Calculated properties

tetragonal SrLaSi$_4$ in I$\bar{4}$m2 by HISS → computed band gap 0.00 eV
SiH3Br in Pmn21 by HSE06+D3 → lowest optical phonon at the zone centre (negative if imaginary) 25.53 cm⁻¹
orthorhombic SrCuInS$_3$ in Cmcm by DFT-r2SCAN → computed band gap 0.84 eV
rhombohedral Cu$_4$LiI$_5$ in R$\bar{3}$m by DFT-r2SCAN → computed smallest direct gap 0.470 eV
tetragonal PtCd$_3$ in P4/mmm, same cell size and shape as PtAu$_3$ by DFT (LDA) → density of states within about 0.2 eV of the Fermi level 0.306 states/eV per atom
tetragonal In$_2$BiSb in P$\bar{4}$m2 by WC (remark: doubtful: it includes the strain energy of another functional's geometry) → energy of mixing from InSb and InBi in the F-43m structure 4.954 meV/atom
fluorite-type SrCl$_2$ in Fm$\bar{3}$m, -2.4% uniaxial deformation along [110] by PBEsol+D3(BJ) → volume 26.5 Å³/atom [measured: unstrained SrCl2 (Fm-3m): volume = 28.23 Å³/atom (diffraction)]
Mg2Sn2Se3Te in Cm, -2% biaxial strain in the (100) plane by DFT-r2SCAN → longest distance from Sn to its first shell of neighbours 3.113 Å, strain normal to the (100) plane 1.512 %
cubic AlSe in Fm$\bar{3}$m, same cell size and shape as InSe by DFT (LDA) → density of states within about 0.2 eV of the Fermi level 0.538 states/eV per atom, mean Fermi velocity 7.544 10⁵ m/s
rhombohedral CdZn$_4$S$_3$Te$_2$ in R3m by MVS → hole mass (harmonic mean over directions) 0.391 m_e
hexagonal Ag$_3$AlB$_8$ in P6/mmm, same cell size and shape as Mg$_3$AlB$_8$ by DFT-r2SCAN → density of states within about 0.4 eV of the Fermi level 0.221 states/eV per atom
NaScRuH6 in F-43m by DFT-HSE06 → electron effective mass 0.85 m_e
tetragonal KAlSiO$_4$ in I$\bar{4}$, +3.6% isotropic strain within the (110) plane by MACE-MPA-0 (machine-learned potential) → volume 16.7 Å³/atom [measured: unstrained KAlSiO4 (P63): volume = 14.35 Å³/atom (diffraction)]
Nb2GaAl3 in R-3m, at 6 GPa by DFT-HSE06 → density of states within about 0.2 eV of the Fermi level 0.474 states/eV per atom
orthorhombic TiNbPtAl$_3$ in Amm2 by DFT-HSE06 → elastic Debye temperature 452.0 K
orthorhombic SnHg$_2$ZnTe$_4$ in Pmm2 by DFT-r2SCAN → volume 35.7 Å³/atom
monoclinic YAgSeS in Cm by DFT-PBEsol → formation energy -1.29 eV/atom
cubic ordered MgS$_{0.25}$Se$_{0.75}$ in Pm$\bar{3}$m, -1% uniaxial deformation along [001] by DFT (LDA) → energy relative to the unstrained cell 0.815 meV/atom, uniaxial stress, positive in tension -1.335 GPa
trigonal Cd$_3$Zn$_3$S$_2$Se$_4$ in P3m1, -1.6% uniaxial deformation along [1$\bar{1}$00] by DFT-r2SCAN → lowest optical phonon at the zone centre (negative if imaginary) 24.02 cm⁻¹
Ti2TaVC2 in Cm by DFT-PBEsol → formation energy -0.60 eV/atom
cubic HgGa$_7$ in Fm$\bar{3}$m by DFT-PBEsol → bulk modulus 60 GPa
MgAl3O in Pm-3m by MACE-MPA-0 (machine-learned potential) → lowest optical phonon at the zone centre (negative if imaginary) -113.3 cm⁻¹
rutile ZnF$_2$ by DFT-PBEsol (remark: doubtful) → volume 11.7 Å³/atom [measured: volume = 11.56 Å³/atom (293 K, diffraction)]
SiGeO4 in P1 by DFT-r2SCAN → mean distance from Si to its 4 nearest neighbours 1.620 Å